First-principles data

## SrMgAg4Ga2 (R-3m)
r2SCAN results
volume: 21 Å³/atom

## CdSeF6 (R-3)
r2SCAN results
volume: 15 Å³/atom

## Ti$_{2}$MoRu (P4/mmm, tetragonal)
r2SCAN results
volume: 15 Å³/atom

## Li3MnRhO6 (C2)
r2SCAN+U results
volume: 9 Å³/atom

## Rb$_{2}$AuSbBr$_{6}$ (P1, triclinic)
r2SCAN+rVV10 results
volume: 35 Å³/atom

## SeF (P1, triclinic)
r2SCAN+rVV10 results
volume: 19 Å³/atom

## TlCdSbCl$_{6}$ (P312, trigonal)
r2SCAN+rVV10 results
volume: 30 Å³/atom

## HfRh$_{5}$Al$_{4}$ (P4/mmm, tetragonal)
r2SCAN results
volume: 14 Å³/atom

## SrCo(SO$_{4}$)$_{2}$ (R-3, rhombohedral)
r2SCAN+U results
volume: 12 Å³/atom

## CuNb$_{4}$Te$_{2}$Se$_{6}$ (C2/m, monoclinic)
r2SCAN+rVV10 results
volume: 22 Å³/atom

## LaMg5Pt2 (Immm)
r2SCAN results
volume: 22 Å³/atom

## CuCoS2 (R-3m)
r2SCAN results
volume: 16 Å³/atom

## Na4NiMn3S8 (R-3m)
r2SCAN results
volume: 18 Å³/atom

## Sc$_{4}$Co$_{2}$NiGa (R-3m, rhombohedral)
r2SCAN results
volume: 17 Å³/atom

## SrMg$_{30}$CrO$_{32}$ (P4/mmm, tetragonal)
r2SCAN+U results
volume: 10 Å³/atom

## SrY5S6 (C2/m)
r2SCAN results
volume: 22 Å³/atom

## HgVCl$_{3}$ (P-1, triclinic)
r2SCAN+U+rVV10 results
volume: 26 Å³/atom

## Rb$_{4}$TlAc$_{3}$O$_{8}$ (R-3m, rhombohedral)
r2SCAN results
volume: 20 Å³/atom

## Sr$_{4}$Ag$_{2}$In (R-3m, rhombohedral)
r2SCAN results
volume: 35 Å³/atom

## KPd2Sb2 (C2/m)
r2SCAN+rVV10 results
volume: 24 Å³/atom

## antiperovskite Sr3SnO (Pm-3m)
r2SCAN+rVV10 results
volume: 27 Å³/atom

## Ba2Mn(BO3)2 (C2/m)
r2SCAN+U results
volume: 13 Å³/atom

## TlCa$_{2}$PuCl$_{8}$ (P2/m, monoclinic)
r2SCAN+U results
volume: 31 Å³/atom

## Rb2LiGaSb2 (Ibam)
r2SCAN+rVV10 results
volume: 32 Å³/atom

## Ni2In-type rubidium sulfide
r2SCAN+rVV10 results
volume: 32 Å³/atom
lab value: Rb2S (Fm-3m): volume 37.31 Å³/atom (diffraction)

## Ag3AsSe3 (C2/c)
r2SCAN results
volume: 24 Å³/atom
lab value: Ag3AsSe3 (R3c): volume 23.06 Å³/atom (diffraction)

## Y3InO (P1)
r2SCAN+rVV10 results
volume: 25 Å³/atom

## SrCe$_{2}$Se$_{4}$ (I-42d, tetragonal)
r2SCAN+rVV10 results
volume: 27 Å³/atom

## K$_{2}$LiVCl$_{6}$ (Fm-3m, cubic)
r2SCAN+U results
volume: 24 Å³/atom

## Nb$_{3}$W$_{2}$Mo$_{3}$ (Immm, orthorhombic)
r2SCAN results
volume: 16 Å³/atom

## BaPd2Zn5 (Immm)
r2SCAN results
volume: 19 Å³/atom

## WFeP (P2$_{1}$/m, monoclinic)
r2SCAN results
volume: 12 Å³/atom